HSE06 predicts that Ru2TiGe (P4/mmm, #123) has a calculated bandgap energy of 0.0 eV.

r2SCAN+U predicts that Li5CuCo3Si3O12 (Pc) has a calculated bandgap energy of 1.6 eV.

HSE06 predicts that TlDy15O23(O2) (P1) (remark: 4f levels left out) has a calculated bandgap energy of 4.1 eV.

r2SCAN gives PtAu7 (Fm-3m, #225) a calculated bandgap energy of 0.0 eV.

HSE06 gives Rb2AsP2 (Fmmm, #69) a calculated bandgap energy of 1.2 eV.

HSE06 predicts that In3Se3S (P-3m1) has a calculated bandgap energy of 0.6 eV.

HSE06 with spin-orbit coupling predicts that AgCu3I4 (R3m) has a calculated bandgap energy of 2.2 eV.

HSE06 predicts that Sr12GdBi10Cu12ScS36 (Pm, #6) has a calculated bandgap energy of 2.0 eV.

HSE06 gives Sr4As2O (I4/mmm, #139) a calculated bandgap energy of 1.8 eV.

HSE06 predicts that MgIn2Se2S2 (R-3m, #166) has a calculated bandgap energy of 2.1 eV.

HSE06 predicts that MnV2S3 (Immm, #71) has a calculated bandgap energy of 2.8 eV.

Measurements on In2S3 (beta, tetragonal, I41/amd) find a band gap of 2.0 eV (single crystal, optical absorption). HSE06 predicts that indium sulphide (Cmc2_1, #36) has a calculated bandgap energy of 2.2 eV.

r2SCAN+rVV10 gives SrLu2Hf4S12 (C2/m, #12) a calculated bandgap energy of 1.9 eV.

HSE06 predicts that NdCuO3 (R-3c, #167) (remark: 4f levels left out) has a calculated bandgap energy of 1.9 eV.

r2SCAN+U predicts that Mg3Ni4O8 (R-3m, #166) has a calculated bandgap energy of 1.4 eV.

Experimentally, Bi2O3 (β) has a band gap of 2.75 eV (powder, particles about 150 nm). r2SCAN+rVV10 predicts that bismuth trioxide (Ia-3, #206) has a calculated bandgap energy of 2.1 eV.